Computed values

## alpha-nitrate of potash
B3LYP results
static dielectric constant ε0: 4.7
experiment: static permittivity 5 (298 K, at 60 MHz)

## BaSm2CuO5 (space group Pnma)
BLYP results
static dielectric constant ε0: 27.8
experiment: static permittivity 19.6 (ceramic, at 11.36 GHz)

## orthorhombic perovskite neodymium scandium oxide
DFT (PBEsol) results
static dielectric constant ε0: 24.9
experiment: static permittivity 24.6 (capacitance at room temperature)

## geikielite (MgTiO3) (space group R-3)
r²SCAN+D3 results
static dielectric constant ε0: 17.5
experiment: static permittivity 18.2 (microwave dielectric measurement)

## sodium bromate (space group P2_13)
DFT (PBEsol) results
static dielectric constant ε0: 6.4
experiment: static permittivity 5.7 (298 K, constant stress, at 1 kHz)

## cubic barium zirconium oxide (space group Pm-3m)
r²SCAN+D3 results
static dielectric constant ε0: 51.3
experiment: static permittivity 36 (cubic perovskite, ceramic, 300 K, dielectric spectroscopy)

## beta-lithium metagallate
r2SCAN meta-GGA results
static dielectric constant ε0: 6.6
experiment: static permittivity 8.5 (for longitudinal-wave transducer element)

## orthorhombic stannous sulfide (space group Pnma)
HSE06 hybrid DFT results
static dielectric constant ε0: 25.6
experiment: static permittivity 32 (orthorhombic, distorted NaCl)

## disodium ditungstate (space group Cmce)
PBE+U results
static dielectric constant ε0: 9.2
experiment: static permittivity 8.1 (ceramic, microwave frequency)

## o-terbium manganite
RPBE results
static dielectric constant ε0: 24.1
experiment: static permittivity 16.27 (single crystal, along a, 300 K, infrared reflectivity)

## samarium orthoniobate (space group C2/c)
HSE06+D3 results
static dielectric constant ε0: 19.2
experiment: static permittivity 18.8 (ceramic, microwave frequency (GHz))

## siderite (iron(II) carbonate) (space group R-3c)
r²SCAN+U, with HSE06's ε∞ results
static dielectric constant ε0: 7.5
experiment: static permittivity 6.78 (siderite, average value, mineral powder)

## spinel ZnGa2O4 (space group Fd-3m)
DFT (PBEsol) results
static dielectric constant ε0: 11.2
experiment: static permittivity 10.5 (microwave Hakki-Coleman resonator)

## diamond cubic Si (space group Fd-3m)
r2SCAN meta-GGA results
static dielectric constant ε0: 11.5
experiment: static permittivity 11.8 (pure)

## double perovskite TaAlCa2O6
r2SCAN meta-GGA results
static dielectric constant ε0: 20.9
experiment: Ca(Al0.5Ta0.5)O3 (alloy, perovskite, P21/c): static permittivity 20 (ceramic, microwave frequency)

## calcite CaCO3 (space group R-3c)
PBE+D3 results
static dielectric constant ε0: 8.7
experiment: static permittivity 8 (calcite)

## fluorite cadmium difluoride
r²SCAN0 results
static dielectric constant ε0: 7.6
experiment: static permittivity 8.33 (300 K, 100 kHz to 10 MHz)

## gamma-copper monoiodide (space group F-43m)
B3LYP results
static dielectric constant ε0: 7.4
experiment: static permittivity 6.5 (experimental value quoted from Hanson et al.)

## ScF3 (space group Pm-3m)
HSEsol results
static dielectric constant ε0: 6.8

## rock-salt PbTe (space group Fm-3m)
r²SCAN+D3 results
static dielectric constant ε0: 320.0
experiment: static permittivity 425 (rock-salt)

## B3 aluminium antimonide
r2SCAN meta-GGA results
static dielectric constant ε0: 11.5
experiment: static permittivity 11 (zincblende)

## NaI (space group Fm-3m)
B3LYP results
static dielectric constant ε0: 9.4
experiment: static permittivity 6.6 (4.2 K)

## trimagnesium diborate (space group Pnnm)
PBE+D3 results
static dielectric constant ε0: 7.5
experiment: static permittivity 7.2 (powder, microwave dielectric measurement)

## triclinic disilver dimolybdate
HSE06+D3 results
static dielectric constant ε0: 15.7
experiment: static permittivity 13.3 (ceramic, microwave, sintered at 460 C)

## orthorhombic caesium lead bromide
HSE06+D3 results
static dielectric constant ε0: 17.6
experiment: static permittivity 20.5 (MHz dielectric measurement)

## Ca2InNbO6 (space group P21/c)
HSE06 hybrid DFT results
static dielectric constant ε0: 28.5
experiment: Ca(In0.5Nb0.5)O3 (alloy, perovskite): static permittivity 30 (ceramic, microwave frequency)

## barium magnesium tetrafluoride (space group Cmc2_1)
revPBE results
static dielectric constant ε0: 13.7
experiment: BaMgF4 (Cmc21): static permittivity 10 (film)

## tetraboron carbide (space group Cm)
DFT-LDA results
static dielectric constant ε0: 8.3
experiment: B4C (rhombohedral, R-3m): static permittivity 10

## diamond-cubic germanium (space group Fd-3m)
HSE06+D3 results
static dielectric constant ε0: 14.8
experiment: static permittivity 16 (cubic, 298 K)

## alpha-caesium chloride (space group Pm-3m)
PBE+D3 results
static dielectric constant ε0: 8.4
experiment: static permittivity 7.2 (infrared reflectivity oscillator fit)

## ZnBa2Si2O7 (space group C2/c)
PBE+D3 results
static dielectric constant ε0: 9.7
experiment: static permittivity 7.5 (ceramic, at microwave frequency)

## chalcopyrite zinc germanium diphosphide (space group I-42d)
r2SCAN meta-GGA results
static dielectric constant ε0: 12.1
experiment: static permittivity 11.48 (chalcopyrite)